Simulation summary

crystal; space group; functional; result; observed
Cu2ZrMg; P63/mmc; r2SCAN; "imaginary part of the interband dielectric function at 0.5 eV 48; imaginary part of the interband dielectric function at 0.75 eV 36; imaginary part of the interband dielectric function at 1 eV 33; imaginary part of the interband dielectric function at 1.25 eV 25; imaginary part of the interband dielectric function at 1.5 eV 16; imaginary part of the interband dielectric function at 2 eV 15"; -
beta′-NiLiPO4; -; r2SCAN+U; "Pugh's ratio B/G 1.86; vl 7.59 km/s; transverse speed of sound 4.25 km/s; mean sound velocity vm 4.73 km/s; Debye characteristic temperature 664 K; glass limit of κ_lat 2.0 W m-1 K-1"; NiLiPO4 (Pnma): Debye temperature 645 K (single crystal, from elastic constants)
Cr4Cu3Se8; Imm2; r2SCAN; formation energy from the elements -0.64 eV/atom; -
Bi2Ca6ON; Fm-3m; r2SCAN; density of states at the Fermi level with spin-orbit coupling 0.23 per eV per atom; -
Ta2FeO6; P42/mnm; r2SCAN+U; "me* in the ab plane 2.8 m₀; electron effective mass along the c axis 1.1 m₀"; -
In2Sr6N; Fm-3m; r2SCAN; "imaginary part of the interband dielectric function at 3 eV 8.0; imaginary part of the interband dielectric function at 5 eV 4.0"; -
RbTaP2O8; C2/m; r2SCAN; "EFG tensor eigenvalue Vzz for Rb 2.90 ×10²¹ V/m²; (Vxx − Vyy)/Vzz at the Rb site 0.90; magnitude of the Rb quadrupole coupling constant 9.36 MHz; highest ν_NQR(Rb) 5.27 MHz; EFG tensor eigenvalue Vzz for Ta -7.12 ×10²¹ V/m²; (Vxx − Vyy)/Vzz at the Ta site 0.78"; -
Al2Pd3Hf3; P63/mcm; r2SCAN; "EFG tensor eigenvalue Vzz for Hf -7.92 ×10²¹ V/m²; (Vxx − Vyy)/Vzz at the Hf site 0.48; magnitude of the Hf quadrupole coupling constant 646 MHz; highest ν_NQR(Hf) 135 MHz; EFG tensor eigenvalue Vzz for Pd 1.36 ×10²¹ V/m²; (Vxx − Vyy)/Vzz at the Pd site 0.61"; -